Simulation summary

Formula	Symmetry	Case	Functional	Remark	Result	experimental value
Nb4CoP	P4/mcc	-	MS2	doubtful: it includes the strain energy of another functional's geometry	E_form -0.48 eV atom⁻¹	-
rutile (titania)	-	-	PBEsol	-	crystallographic density D_x 4.276 g/cc; average nearest-neighbor distance 1.943 Å; length of lattice vector a 4.593 Å; length of lattice vector c 2.940 Å; average distance from the Ti site to its 6 nearest neighbors 1.954 Å	density 4.23 g/cm³ (rutile), a = 4.584, c = 2.953 Å (rutile)
Pb2GeSe3	P-3m1, trigonal	-	SCAN	-	calculated direct band gap 0.232 eV	-
GeBi2Sb2Se7	P3m1, trigonal	+1% biaxial strain in the (0001) plane, other dimensions held	LDA	doubtful: the gap is so narrow that the bands may be crossed or inverted	calculated electronic band gap 0.08 eV	-
ZnSiN2	P3m1	-	vdW-DF-cx	-	volume per atom 10.6 Å³/atom	-
LaTaO4	P-4m2	-	r2SCAN	-	volume per atom 12.6 Å³/atom	LaTaO4 (Cmc21): volume 13.61 Å³/atom (diffraction)
Hf2GeSiO8	P3m1, trigonal	-	HSE06@PBE	-	calculated direct band gap 5.493 eV	-
CdN2	I4/mmm, tetragonal	-	PBEsol	doubtful	lowest Γ-point phonon frequency excluding acoustic modes (imaginary reported as negative) -61.44 1/cm	-
Ba2SrZrTi2O9	Cmmm, orthorhombic	-	PBE+rVV10L	-	calculated direct band gap 2.155 eV	-
ScAg2In	Fm-3m	-	PET-MAD-S 1.6 (machine-learned potential)	-	E_form -0.33 eV atom⁻¹	-
MoPtNi	Imm2, orthorhombic	+1% uniaxial strain along [001]	PBEsol	-	maximum first-shell bond length around platinum 2.696 Å; average Poisson strain -0.315 %	-
CsCdSb	P4/nmm, tetragonal	-	WC	-	volume per atom 35.4 Å³/atom	-
wurtzite boron nitride	-	+1% biaxial strain in the (10-10) plane	PBE	-	strain energy per atom 3.655 meV atom⁻¹; mean biaxial stress (tension positive) 9.607 GPa	-
InAlAsSb	P3m1	-0.75% biaxial strain in the (10-10) plane	PBEsol	without LO-TO splitting	highest-frequency Γ mode without LO–TO splitting 341 1/cm	-
NaCu2	Fd-3m, cubic	on the lattice of NaPt2	PBEsol	-	Poisson's ratio (Voigt–Reuss–Hill average) 0.197; aggregate compressional wave velocity V_P 3.671 km/s; transverse acoustic velocity v_T in polycrystalline form 2.254 km/s; Debye characteristic temperature from elastic data 285.7 K	-
L12 NbCo3	Pm-3m	at 7.5 GPa	PET-OMat-S (machine-learned potential)	-	Hill shear modulus 125.0 GPa; isotropic Young's modulus in the Voigt–Reuss–Hill (VRH) scheme 320.3 GPa; elastic constant C11 348.9 GPa; elastic constant C12 192.4 GPa; elastic constant C44 171.0 GPa; Poisson's ratio (Voigt–Reuss–Hill average) 0.282	-
Hf2ZrSnO8	Pmm2, orthorhombic	-	MACE-MPA-0 (machine-learned potential)	-	volume per atom 11.5 Å³/atom	-
BST50 (BaSrTi2O6)	Amm2, orthorhombic	+1.5% uniaxial strain along [010]	PET-OMAD-S (machine-learned potential)	-	strain energy per atom 1.845 meV atom⁻¹; uniaxial stress σ (positive in tension) 3.230 GPa	-
CsCl-type YZn	-	-2% biaxial strain in the (111) plane	PBE	-	volume per atom 22.3 Å³/atom	unstrained YZn (Pm-3m): volume 22.56 Å³/atom (diffraction)
W4S5Te3	P3m1	-1% uniaxial strain along [1-100]	PBE+D3(BJ)	-	calculated electronic band gap 0.00 eV	-
MgAg2	Immm, orthorhombic	-1.5% uniaxial strain along [001]	LDA	-	maximum first-shell bond length around magnesium 3.023 Å; average Poisson strain 0.572 %	-
NaFeP2S7	C2, monoclinic	-	PBEsol	-	net magnetic moment μ 0.09 μB/atom	-
Ba3MgNb2O9	P-3m1	-3.6% uniaxial strain along [0001], other dimensions held	PBE0@PBE	-	calculated electronic band gap 5.24 eV	-
NaLiV2Se4	P2/m, monoclinic	+0.75% uniaxial strain along [001]	PBEsol	-	density of states within about 0.2 eV of the Fermi energy 0.996 states/eV per atom; spin polarization near the Fermi level 99.45 %; maximum spin magnetic moment on a single atom 1.854 μB; strain energy per atom 0.190 meV atom⁻¹; uniaxial stress σ (positive in tension) 0.500 GPa	-